Crystal & Space group & System & Theory & Remark & Result & measured \\
\hline
MgZn3O4 & P3m1 & +2.25% uniaxial strain along [0001], other dimensions held & WC & - & calculated E$_{gap}$ 1.23 eV & MgZn3O4 (alloy, P63mc): band gap 3.83 eV (film, optical absorption) \\
Ag$_{2}$CuSbSe$_{4}$ & No. 121 & - & r2SCAN & - & volume per atom 25.8 Å³/atom & - \\
SrSeO$_{4}$ & No. 88 & (001) biaxial strain, ε = -0.75% & HSE06 & - & calculated E$_{gap}$ 5.89 eV & - \\
Zr3Ti3Te4 & Amm2 & +2% uniaxial strain along [100], other dimensions held & HSE06+D3(BJ) & doubtful & density of states N(E) averaged over approximately E$_{F}$ ± 0.2 eV 0.296 states/eV per atom & - \\